Simulation summary

crystal, space group, case, method, remark, result, experiment
ZnAg₄Sr, No. 187, "+3% (0001) biaxial strain, out-of-plane dimension fixed", HSE06, -, DOS within ~0.2 eV of EF 0.399 states/eV per atom; strain energy 13.70 meV per atom; average of the two in-plane principal stresses (tension taken as positive) 2.993 GPa, -
CdLi₂GeS₄, No. 121, -, PBEsol, -, V/N 20.9 Å³ per atom, "CdLi2GeS4 (Pmn21): volume 21.10 Å³/atom (296 K, diffraction)"
InLaGeN₂O₂, No. 156, -, r²SCAN, doubtful: the cell is unstable against strain in DFT, elastic constant C11 114.0 GPa; elastic constant C12 110.2 GPa; elastic constant C13 84.00 GPa; elastic constant C33 222.5 GPa; elastic constant C44 -10.99 GPa, -
Kr, No. 225, -, TASK, -, effective mass of electrons 0.53 m0, "Kr (solid, Fm-3m): electron mass 0.5 m_e (from Wannier series of methyl iodide impurity, impurity absorption spectra)"